First-principles data

compound; space group; theory; remark; average volume per atom [A^3/atom]; measured
AuCoCuIn; F-43m; AM05; doubtful; 14.7; -
Hf2MgO6Zn; R3; MACE-MPA-0+D3(BJ) (machine-learned potential); -; 11.5; -
C7Hf3NNb5; Amm2; PET-MAD-S 1.6 (machine-learned potential); -; 11.6; -
Al3GaSc2; R-3m; PBEsol; -; 17.5; -
niobium metal; -; PET-MAD-S 1.6 (machine-learned potential); -; 18.2; volume 17.98 Å³/atom (diffraction)
Ca3GeSi5; R3; PET-OMat-S (machine-learned potential); -; 21.8; -
S3SeZn4; Cm; LDA; -; 19.5; -
MnP-type PdGe; Pnma; PBEsol; -; 15.8; volume 15.75 Å³/atom (diffraction)
I-gold monobromide; -; PBE; -; 32.5; volume 27.85 Å³/atom (diffraction)
Hg4SSe3; P-43m; revPBE; -; 30.9; -
LN; R3m; MACE-MPA-0 (machine-learned potential); -; 13.1; LiNbO3 (R3c): volume 10.62 Å³/atom (diffraction)
B1 yttrium monosulphide; -; PBE; -; 21.1; volume 20.65 Å³/atom (diffraction)
CoSiTi; Pnma; PBE; -; 13.1; -
cesium hexaiodostannate(IV); Fm-3m; PET-OMat-S (machine-learned potential); -; 48.7; volume 43.67 Å³/atom (293 K, diffraction)
copper thiochromite; Fd-3m; PBEsol; -; 16.2; volume 16.91 Å³/atom (diffraction)
La8O4S5Se3; P1; MACE-MPA-0 (machine-learned potential); -; 23.5; -